According to DFT-PBE, hexagonal diamond (carbon) has an elastic Debye temperature θD of 2223 K. As measured, C (diamond, 3-layer polytype, Fd-3m) has a Debye temperature of 1860 K (calorimetric, fitted where Cm = half of 3R).
At the DFT-PBE level, Al1 Bi1 O6 Sc1 Y1 (space group No. 146) shows an elastic Debye temperature θD of 457.4 K.
At the DFT-PBEsol level, C5 Hf1 Si4 (space group No. 82) shows an elastic Debye temperature θD of 669.5 K.
At the DFT-r2SCAN level, Ge7Si (space group P3m1) shows an elastic Debye temperature θD of 396.6 K.
According to DFT-PBEsol, Bi1 I1 O2 Sr1 (space group No. 63) has an elastic Debye temperature θD of 216.7 K.
According to DFT-PBEsol, I2 K1 Na1 (space group No. 166) has an elastic Debye temperature θD of 144.0 K.
According to DFT-PBEsol, As2 Ga3 P1 (space group No. 156) has an elastic Debye temperature θD of 361.6 K.
According to PET-OMat-S (machine-learned potential), RhAl (rhodium aluminide) (space group No. 166) has an elastic Debye temperature θD of 429.1 K.
According to DFT-PBEsol, B1 indium mononitride has an elastic Debye temperature θD of 501.0 K. Experimentally, InN (P63mc) has a Debye temperature of 660 K (calorimetric, fit over narrow temperature range, heat capacity Debye fit).
According to DFT-PBEsol, Ga2 In1 P3 (space group No. 119) has an elastic Debye temperature θD of 374.8 K.
According to DFT-PBEsol, TaNbC2 (space group R-3m) has an elastic Debye temperature θD of 657.2 K.
According to DFT-PBE, Ge1 Hf3 O8 (space group No. 5) has an elastic Debye temperature θD of 231.0 K.
At the DFT-r2SCAN level, Al1 In2 P3 (space group No. 119) shows an elastic Debye temperature θD of 359.1 K.
According to DFT-r2SCAN, Ni (nickel) (space group No. 225) has an elastic Debye temperature θD of 516.5 K. Measurements on Ni (Fm-3m) find a Debye temperature of 375 K (coarse-grained).
At the DFT-PBEsol level, Al1 Ga2 P3 (space group No. 119) (with the lattice vectors of Ga2AlAs3) shows an elastic Debye temperature θD of 436.0 K.
At the optB88-vdW level, LiInSe2 (lithium selenoindate) (space group No. 115) shows an elastic Debye temperature θD of 204.7 K. In experiments on LiInSe2 (Pna21), the Debye temperature is 265 K (calorimetric, adiabatic microcalorimetry from 2 K).
At the MACE-MPA-0 (machine-learned potential) level, B3 P2 Sb1 (space group No. 44) shows an elastic Debye temperature θD of 527.2 K.
According to DFT-PBE, Al2AsSb (space group P3m1) has an elastic Debye temperature θD of 318.2 K.
According to DFT-PBEsol, Al1 Ga1 O6 Sc2 (space group No. 146) has an elastic Debye temperature θD of 683.9 K.
According to DFT-PBEsol, Nb1 P2 Ta1 (space group No. 25) has an elastic Debye temperature θD of 503.1 K.
According to SevenNet-l3i5 (machine-learned potential), SnSi4C2Ge3 (space group Cm) has an elastic Debye temperature θD of 348.3 K.
At the DFT-PBE level, K3SI (space group R3) shows an elastic Debye temperature θD of 147.0 K.
According to DFT-PBEsol, Ru2 Ta1 Ti1 (space group No. 123) has an elastic Debye temperature θD of 348.9 K.
At the DFT-PBE level, SnSi3O8 (space group C2) shows an elastic Debye temperature θD of 365.5 K.
According to DFT-PBEsol, Heusler VCo2Sn has an elastic Debye temperature θD of 393.2 K.
According to DFT-r2SCAN, SiC (carborundum) (space group No. 24) has an elastic Debye temperature θD of 1002 K. Experimentally, SiC (3C, F-43m) has a Debye temperature of 1200 K.
At the DFT-PBE level, Y2InN3 (space group Immm) shows an elastic Debye temperature θD of 514.9 K.
According to GFN1-xTB (tight binding), Al2 As3 Ga2 Sb1 (space group No. 6) has an elastic Debye temperature θD of 269.3 K.
According to DFT-r2SCAN, TaCu (space group P4/mmm) has an elastic Debye temperature θD of 276.6 K.
According to PET-OMat-S (machine-learned potential), Ge1 N4 Si1 Sn1 (space group No. 6) has an elastic Debye temperature θD of 456.2 K.
At the DFT-r2SCAN level, Fe1 Mn1 (space group No. 221) shows an elastic Debye temperature θD of 356.1 K.
At the GFN1-xTB (tight binding) level, In3AlN4 (space group Pm) shows an elastic Debye temperature θD of 317.9 K.